rVV10 run on Bi2 Se1 (space group P-3m1, No. 164), (0001) in-plane biaxial strain of +0.5% finished: volume per atom = 32.6 Å³ per atom
SevenNet-l3i5 (machine-learned potential) run on La2ScAlO6 (space group P4/mmm) finished: volume per atom = 12.3 Å³ per atom
MACE-MPA-0 (machine-learned potential) run on Hg3 S2 Se1 (space group Cm, No. 8) finished: volume per atom = 28.4 Å³ per atom
SevenNet-l3i5 (machine-learned potential) run on O6 Sn1 Sr2 Ti1 (space group Fm-3m, No. 225), (001) in-plane biaxial strain of +1% finished: volume per atom = 13.2 Å³ per atom
DFT-PBE run on Ge1 Mn4 S8 (space group F-43m, No. 216) finished: volume per atom = 16.4 Å³ per atom
DFT-PBEsol run on As1 Ga2 P1 (space group P3m1, No. 156) finished: volume per atom = 21.3 Å³ per atom
CHGNet 0.3.0 (machine-learned potential) run on Ag1 In1 Mo2 O8 (space group I-4, No. 82), pressurized to 15 GPa finished: volume per atom = 11.4 Å³ per atom
r2SCAN+D3(BJ) run on Mo1 Nb1 S3 Se1 (space group P3m1, No. 156), pressurized to 2 GPa finished: volume per atom = 18.6 Å³ per atom
DFT (LDA) run on Co1 Ge1 Ni1 Si1 (space group Pmn2_1, No. 31), (001) in-plane biaxial strain of -3.6% finished: volume per atom = 11.5 Å³ per atom
DFT (LDA) run on Ce2 Ge1 Si1 (space group Pmn2_1, No. 31) finished: volume per atom = 22.4 Å³ per atom
SevenNet-0+D3(BJ) (machine-learned potential) run on HfTiO4 (space group Cm) finished: volume per atom = 13.3 Å³ per atom
PET-OMat-S (machine-learned potential) run on SnO2 (space group P3221) finished: volume per atom = 18.0 Å³ per atom [measured: SnO2 (P42/mnm): volume 11.97 Å³/atom (diffraction)]
PBEsol+D3 run on C15 CaAl2 (space group Fd-3m, No. 227), pressurized to 2 GPa finished: volume per atom = 19.9 Å³ per atom [measured: CaAl2 (Fd-3m) at ambient pressure: volume 21.49 Å³/atom (diffraction)]
DFT-PBEsol run on Mg2ZnO3 (space group Pmmm) finished: volume per atom = 9.5 Å³ per atom
MACE-MPA-0 (machine-learned potential) run on Hf1 Se4 Zr1 (space group R-3m, No. 166) finished: volume per atom = 22.0 Å³ per atom
MACE-MPA-0 (machine-learned potential) run on Cd2 Ge1 O6 Sn1 (space group R3, No. 146), (0001) in-plane biaxial strain of +2.4% finished: volume per atom = 13.0 Å³ per atom
PET-OMAD-S (machine-learned potential) run on Si2VMo2N5 (space group R3m), +1.5% uniaxial strain along [0001] finished: volume per atom = 8.8 Å³ per atom
PBE+U run on Ag1 Cr1 F6 Mg1 (space group P321, No. 150) finished: volume per atom = 12.8 Å³ per atom
DFT-PBEsol run on Be2 F6 Zn1 (space group C222, No. 21), (001) in-plane biaxial strain of +0.8% finished: volume per atom = 15.1 Å³ per atom
PET-OMat-S (machine-learned potential) run on Al2 As1 In1 P2 (space group Imm2, No. 44) finished: volume per atom = 23.4 Å³ per atom
DFT-PBEsol run on Al1 In1 N5 Sc3 (space group R3m, No. 160), (0001) in-plane biaxial strain of +1% finished: volume per atom = 11.1 Å³ per atom
MACE-MPA-0 (machine-learned potential) run on Ge1 Si1 (space group Imm2, No. 44) finished: volume per atom = 21.7 Å³ per atom
RPBE run on Li6ZnO4 (space group P42/nmc) finished: volume per atom = 9.8 Å³ per atom
DFT-PBEsol run on Cs1 Ga1 O2 (space group Fd-3m, No. 227), pressurized to 10 GPa finished: volume per atom = 16.9 Å³ per atom